DFT results

Q: What does PBE+U give for AgO13Ti2V6 (P1, triclinic)?
A: The mean atomic volume is 11.7 Å^3/atom.

Task: estimate the LAK result for Ag3Au3GaSb (R3m, rhombohedral) (remark: doubtful: it includes the strain energy of another functional's geometry).
Answer: formation enthalpy 0.10 eV/atom

Q: What does MACE-MPA-0 (machine-learned potential) give for ordered Mg1.5Zn0.5SiO4 (R-3m, rhombohedral)?
A: The stiffness matrix element C44 is 96.90 GPa, the ν_VRH is 0.249, the aggregate compressional wave velocity V_P is 8.744 km/s, the polycrystalline transverse sound velocity is 5.051 km/s and the θ_D from elastic constants is 778.6 K.

Task: estimate the GGA-PBEsol result for Te5Tl2 (I4/m, tetragonal).
Answer: formation enthalpy -0.01 eV/atom

Task: estimate the r²SCAN result for ordered Si0.5Ge0.25Sn0.25 (Pm, monoclinic) (ε_biax = +4.5% in the (010) plane).
Answer: mean atomic volume 25.9 Å^3/atom

Q: What does GGA-PBEsol give for ordered SnGe0.5Si0.5O3 (R3, rhombohedral)?
A: The formation enthalpy is -1.94 eV/atom.

Q: What does PBE+D3(BJ) give for GeO6Pb2Zr (Pmm2, orthorhombic)?
A: The formation enthalpy is -1.98 eV/atom.

Q: What does revPBE give for Al4CoNi2Pt (I4/mmm, tetragonal) (ε_biax = -1.5% in the (001) plane)?
A: The DOS near E_F (about ±0.2 eV) is 0.484 states/eV per atom, the spin polarisation near the Fermi level is -22.99 % and the maximum spin magnetic moment on a single atom is 0.883 Bohr magnetons.

Q: What does GGA-PBEsol give for RuNiAl2 (P4/mmm) (-1% biaxial strain in the (001) plane)?
A: The DOS near E_F (about ±0.2 eV) is 0.346 states/eV per atom, the mean Fermi velocity ⟨v_F⟩ is 5.389 10⁵ m/s, the strain energy is 2.761 meV per atom and the average in-plane stress (σ_xx + σ_yy)/2 (tensile > 0) is -3.537 GPa.

Task: estimate the LDA result for C3Ge2PbTi4 (R3m, rhombohedral) (under 6 GPa).
Answer: DOS near E_F (about ±0.2 eV) 0.419 states/eV per atom

Task: estimate the PW91 result for Ti2SiGe (Pmma).
Answer: DOS near E_F (about ±0.2 eV) 0.460 states/eV per atom

Task: estimate the vdW-DF-cx result for CrTe4V (P2/m, monoclinic) (applied [010]–[001] shear of +5.4%).
Answer: DOS near E_F (about ±0.2 eV) 0.739 states/eV per atom, spin polarisation near the Fermi level 67.93 %, maximum spin magnetic moment on a single atom 2.727 Bohr magnetons, strain energy 5.603 meV per atom and τ 1.294 GPa

Task: estimate the MACE-MPA-0+D3(BJ) (machine-learned potential) result for Ag4ClI3 (P3m1).
Answer: formation enthalpy -0.44 eV/atom

Q: What does LDA give for C6GeSi5 (P3m1, trigonal)?
A: The electron effective mass m* is 0.45 mₑ.

Task: estimate the rev-vdW-DF2 result for PbCr2GeO6 (P4mm).
Answer: volumetric mass density 6.377 g/cm3, mean distance to the closest neighbouring atom 1.912 Å, lattice constant a 3.701 Å, unit-cell edge length c 9.122 Å and mean radius of the first coordination shell around the chromium site 1.848 Å

Q: What does GGA-PBEsol give for ordered LiTa0.5Nb0.5O3 (C2, monoclinic) (ε_[010] = +1%, uniaxial)?
A: The hole effective mass m_h* harmonically averaged over directions is 1.415 mₑ, the strain energy is 0.456 meV per atom and the uniaxial stress (+ tensile, − compressive) is 1.628 GPa.

Q: What does LDA give for cobalt(II) selenide (P6_3/mmc, hexagonal)?
A: The mean atomic volume is 13.7 Å^3/atom.
When it is measured, the volume is 15.12 Å³/atom (diffraction).

Task: estimate the LDA result for TaVS5 (Pm) (at 3 GPa).
Answer: DOS near E_F (about ±0.2 eV) 0.426 states/eV per atom

Q: What does SevenNet-l3i5 (machine-learned potential) give for InO7ScSi2 (C2, monoclinic)?
A: The arithmetic mean of the Voigt and Reuss shear moduli is 63.92 GPa and the VRH-averaged elastic modulus E is 168.3 GPa.

Q: What does r²SCAN give for carobbiite (potassium fluoride) (under 5 GPa)?
A: The mean atomic volume is 16.9 Å^3/atom.
In the lab, KF (Fm-3m) at ambient pressure shows a volume of 19.11 Å³/atom (diffraction).

Q: What does optB88-vdW give for Ti2Cl3I3 (Amm2) (-0.5% uniaxial strain along [100])?
A: The maximum spin magnetic moment on a single atom is 0.000 Bohr magnetons.

Q: What does AM05 give for trigonal tellurium (remark: without LO-TO splitting)?
A: The highest optical phonon frequency at Γ is 130 cm-1.
In the lab, it shows a highest zone-centre phonon of 141 cm⁻¹ (Raman at room temperature).

Q: What does revPBE give for a 2D sheet of phosphorus (biaxially strained in plane by +1.6%) (remark: without LO-TO splitting)?
A: The highest optical phonon frequency at Γ is 443 cm-1.

Task: estimate the GGA-PBE result for CoIn2Ni (P4/mmm, tetragonal).
Answer: formation enthalpy 0.02 eV/atom

Task: estimate the PET-OMat-S (machine-learned potential) result for MgNiTi4O8 (F-43m).
Answer: mean atomic volume 11.2 Å^3/atom

Task: estimate the PW91 result for LaOs3Pb2 (P6/mmm, hexagonal) (under 3 GPa).
Answer: DOS near E_F (about ±0.2 eV) 1.251 states/eV per atom

Task: estimate the GGA-PBEsol result for Cd4S3Se (Pm).
Answer: electron effective mass m* 0.10 mₑ

Task: estimate the GGA-PBE result for rock-salt silicon carbide (remark: doubtful: it includes the strain energy of another functional's geometry).
Answer: formation enthalpy 0.50 eV/atom
In the lab, SiC (3C, F-43m) shows a formation enthalpy of -62.7 kJ/mol (298 K).

Task: estimate the GGA-PBE result for CoO3Zr (R3c, rhombohedral) (remark: doubtful).
Answer: volumetric mass density 5.641 g/cm3, mean distance to the closest neighbouring atom 2.044 Å, lattice constant a 5.278 Å and mean Co-site bond distance (CN = 6) 2.142 Å

Task: estimate the PET-MAD-S 1.6 (machine-learned potential) result for AuInSn2 (P-3m1, trigonal).
Answer: mean atomic volume 26.4 Å^3/atom

Q: What does GGA-PBEsol give for GaInMgO4 (R3m, rhombohedral)?
A: The lattice constant a is 3.345 Å, the unit-cell edge length c is 25.30 Å, the volumetric mass density is 5.542 g/cm3, the mean distance to the closest neighbouring atom is 1.988 Å, the shortest bond length from Ga to its first coordination sphere is 1.928 Å and the longest Ga bond length in the first coordination shell is 1.958 Å.

Q: What does PET-OMAD-S+D3(BJ) (machine-learned potential) give for K4InTaCl12 (R-3m) (+3% biaxial strain in the (0001) plane)?
A: The strain energy is 4.377 meV per atom and the average in-plane stress (σ_xx + σ_yy)/2 (tensile > 0) is 0.815 GPa.